compound; symmetry; case; expt.; functional; remark; result
B1 TaC; -; -; -; GGA-PBE; -; "density of states within about 0.2 eV of the Fermi level 0.315 states/eV per atom; mean Fermi velocity 9.628 10⁵ m/s"
ordered GaTe0.5Se0.5; P-6m2; -; -; PBE+D3(BJ); without LO-TO splitting; highest zone-center phonon 292 cm⁻¹
PrN; Fm-3m; +0.5% biaxial strain in the (001) plane; unstrained PrN (Fm-3m): volume 16.73 Å³/atom (diffraction); SevenNet-0 (machine-learned potential); -; volume 17.9 Å³ per atom
FeOCl-type ZrNBr; -; +0.8% biaxial strain in the (001) plane; -; r2SCAN+D3(BJ); doubtful; hole mass (harmonic mean over directions) 0.719 m_e
Pt2Pd2Si3Ge; Pm; -; -; PET-OMat-S (machine-learned potential); -; bulk modulus 150 GPa
LiCuGa2S4; Aem2; -; -; PBE0; -; calculated band gap 3.13 eV
Li6HgO4; P42/nmc; -; -; MACE-MPA-0 (machine-learned potential); without LO-TO splitting; highest zone-center phonon 581 cm⁻¹
Ti; P6/mmm; -; Ti (P63/mmc): volume 17.66 Å³/atom (diffraction); WC; -; volume 16.5 Å³ per atom
Mo3Se2S4; -; isolated sheet; -; r²SCAN; doubtful: it includes the strain energy of another functional's geometry; formation energy -0.91 eV per atom
Cd3Hg2S3Se2; R3m; -1% biaxial strain in the (0001) plane; -; HSE06+D3(BJ); -; calculated band gap 0.62 eV
RbO4I; F-43m; -; -; GGA-PBE; doubtful; calculated band gap 2.20 eV
Li4YSbO6; C2; -; -; GW (G0W0 from PBEsol); -; calculated band gap 5.74 eV
GaAl3O6; Cm; -; GaAl3O6 (alloy, R-3c): band gap 7.88 eV (film, XPS energy-loss onset); GW (G0W0 from PBEsol); -; calculated smallest direct gap 5.621 eV
GaLu3O6; R3; -; -; DFT-LDA; -; electron effective mass 0.37 electron masses
TiN; P63/mmc; -2% uniaxial strain along [11-20]; unstrained TiN (Fm-3m): volume 9.51 Å³/atom (diffraction); GGA-PBEsol; -; volume 9.5 Å³ per atom
AuCuSn2; P-3m1; +2% biaxial strain in the (0001) plane; -; RPBE; -; calculated band gap 0.00 eV